Calculations on trigonal cobalt aluminum silicide Co2AlSi2 in P-3m1 with r2SCAN yield an upshift of the highest-wavenumber Raman line at 1% compressive linear strain of 21.2 cm-1.

With r2SCAN+rVV10, we obtain for RbCuBr2 in C2/c a heat of formation of -1.16 eV per atom.

With r2SCANh, we obtain for tetragonal DyAsO4 in I4_1/amd (remark: 4f levels left out) a calculated minimum direct energy gap of 5.91 eV and a calculated E_gap with SO coupling of 5.91 eV.

Calculations on Ca2ScO3 in Immm with r2SCAN, from the optical spectrum yield an intraband plasma energy ħω_p of 4.30 eV.

Calculations on tetragonal barium niobium oxide BaNb5O8 in P4/m with r2SCAN with the coupling to phonons yield a Sommerfeld coefficient γ (r2SCAN, SOC-corrected where applicable) of 5.97 mJ/(mol K²).

Calculations on trigonal ZrSeS in P3m1 (temperature: 300) with HSE06+D3 yield a κ_L along the highest-κ_L direction (BTE, HSE06, 300 K) of 13.78 W m-1 K-1, a direction-averaged LTC in the isotopically pure limit at 300 K (phonon BTE at the HSE06 level) of 10.87 W m-1 K-1, a 4ph share of the total scattering rate of heat-carrying phonons at 300 K (HSE06 phonon BTE) of 6.0 %, a mean free path above which phonons carry half of the heat at 300 K (Boltzmann transport, HSE06) of 58.5 nm, a lattice thermal conductivity along the a axis at 300 K from the Boltzmann transport equation with HSE06 of 13.78 W m-1 K-1 and a κ_L along b at 300 K (BTE, HSE06) of 13.78 W m-1 K-1.

With a photodiode's simulation (drift-diffusion, with HSE06's gap and AMSET on r2SCAN's bands), we obtain for tetragonal magnesium cadmium oxide Mg2CdO3 in I4/mmm (wavelength: 470, thickness: 500, diameter: 20, bias: 1.2, gap: HSE06, bands: semilocal) a quantum efficiency under 470 nm illumination of 0.00 % and a bandwidth-efficiency product of 0.00 GHz.

Calculations on orthorhombic strontium gallium phosphide Sr3Ga2P4 in Pnnm (bands: hse06, direction: fastest, kelvin: 600, field: 100, length: 50) with ensemble Monte Carlo (on r2SCAN's valleys corrected by HSE06) (remark: still rising where the simulation ends) yield an electron peak velocity v_peak at 600 K of 1.067 10⁷ cm/s.

Calculations on orthorhombic intermetallic CaMgPd in Pnma with PBEsol yield an electrical resistivity of a square nanowire 8 nm wide at 300 K (with SOC) of 19.4 micro-ohm cm.

With r2SCAN, we obtain for monoclinic hafnium titanium nitride Hf3TiN2 in C2/m an elastic shear modulus of 106 GPa and a modulus of elasticity in tension of 266 GPa.

Calculations on triclinic LiLa5Si4ON10 in P1 with r2SCAN yield a ρ_calc of 5.60 g/cm3, a formation energy with respect to competing phases of -18 meV per atom and an E_coh per atom of 6.02 eV per atom.

As measured, La2Sn5 (Cmmm) has a volume of 27.70 Å³/atom (293 K, diffraction). Calculations on orthorhombic intermetallic La2Sn5 in Cmmm with r2SCAN+rVV10 yield a volume per atom of 28.0 Å³ per atom.

Calculations on CaMgGeO4 in Pnma with Boltzmann equation in the hybrid HSE06 yield an off-diagonal fraction κ_OD/κ_L at 300 K from phonon Boltzmann transport at the HSE06 level of 6.36 %, a ratio of maximum to minimum directional lattice thermal conductivity at 300 K from the Boltzmann transport equation with HSE06 of 1.54, a HSE06 Boltzmann-transport lattice thermal conductivity κ_l along the poorest-conducting direction at 300 K of 4.53 W m-1 K-1, a mean frequency-normalised phonon linewidth at 300 K from HSE06 Boltzmann transport of 1.84 % and a directionally averaged HSE06 κ_L at 300 K of 6.01 W m-1 K-1.

When TlSe (I4/mcm) is measured, the smallest direct gap is 0.99 eV (in the basal plane, polarised optical measurement). Calculations on tetragonal TlSe with evGW0 from r2SCAN yield an evGW0 direct band gap of 1.41 eV.

With r2SCAN, we obtain for tetragonal In2GeTe in I-42d (gap: own, wavelength: 589, thickness: 500) a calculated absorption onset relative to the band gap of 0.08 eV, a calculated Kane energy parameter of the lowest vertical band-to-band transition of 9.68 eV, a refractive index at 589 nm of 4.57 and a 589 nm birefringence of 0.079.

Calculations on scheelite-type AgTcO4 in I41/a with HSE06 yield a calculated minimum direct energy gap of 2.76 eV and a calculated E_gap with SO coupling of 2.50 eV.

With r2SCAN+U, we obtain for monoclinic BaSr2Y2Cu2PtO10 in Cm an elastic shear modulus of 52 GPa and a modulus of elasticity in tension of 135 GPa.

With HSE06, we obtain for Sr3As4 in Fdd2 a calculated band gap of 1.14 eV.

Calculations on orthorhombic intermetallic Sc3Sn7 in Cmmm with r2SCAN yield an incompressibility of 68 GPa.

Calculations on tetragonal zirconium germanide Zr2Ge in I4/mcm with PBEsol yield a ρ_calc of 7.27 g/cm3, a formation energy with respect to competing phases of -22 meV per atom and a Fermi-level density of states of 0.49 per eV per atom.

With r2SCAN+rVV10, we obtain for orthorhombic lithium palladium silicide Li2Pd2Si in Fddd an elastic shear modulus of 34 GPa and a modulus of elasticity in tension of 93 GPa.

With r2SCAN, we obtain for the orthorhombic yttrium gallium oxide Y3GaO6 (110) surface in Cmc2_1 an E_surf of 1.12 J m⁻².

With Boltzmann equation in r2SCAN, we obtain for rhombohedral magnesium molybdenum oxide Mg3MoO6 in R-3 (temperature: 600) an average phonon linewidth-to-frequency ratio at 600 K from the Boltzmann transport equation with r2SCAN of 10.59 %.

With Boltzmann equation in the hybrid HSE06, we obtain for rhombohedral Ni3TeO6 in R3 (remark: without scattering by spins) a ratio of maximum to minimum directional lattice thermal conductivity at 300 K from the Boltzmann transport equation with HSE06 of 1.01, a HSE06 Boltzmann-transport lattice thermal conductivity κ_l along the poorest-conducting direction at 300 K of 11.82 W m-1 K-1 and a directionally averaged HSE06 κ_L at 300 K of 11.93 W m-1 K-1.

With r2SCAN+U, we obtain for Na4FeO4 in P-1 a magnetic moment of 0.00 μB per atom.

Calculations on Li2ZnSnS4 in Pmn21 with r2SCAN yield a heat of formation of -1.05 eV per atom.

Calculations on tetragonal beryllium arsenide BeAs2 in I4_122 with r2SCAN+rVV10 yield a ρ_calc of 4.91 g/cm3, a formation energy with respect to competing phases of 244 meV per atom and an E_coh per atom of 3.33 eV per atom.

Calculations on trigonal tantalum vanadium selenide Ta2VSe6 in P-31m with r2SCAN+rVV10 yield a heat of formation of -0.94 eV per atom.

Measurements on HoCu2In (Fm-3m) find a volume of 17.77 Å³/atom (diffraction). With PBEsol, we obtain for L21 HoCu2In a volume per atom of 17.2 Å³ per atom.

Calculations on cubic intermetallic HfPdCuIn in F-43m (wavelength: 555, thickness: 200) with PBEsol yield a color coordinate b* of 5, a C* value in CIELAB colour space of 8, a fraction of incident solar radiation absorbed by a flat surface of 48 %, a visible light transmittance of a film 200 nm thick of 0.00 %, a width of the hyperbolic energy window of 0.00 eV and a variation of reflectance R with polarisation at 555 nm of 0 points.

With r2SCAN, we obtain for monoclinic intermetallic Mn3Ga4 in C2/m a calculated band gap of 0.00 eV.

Calculations on gurimite (Ba3V2O8) with r2SCAN+rVV10 yield a r2SCAN Boltzmann-transport lattice thermal conductivity κ_l along the best-conducting direction at 300 K of 1.23 W m-1 K-1.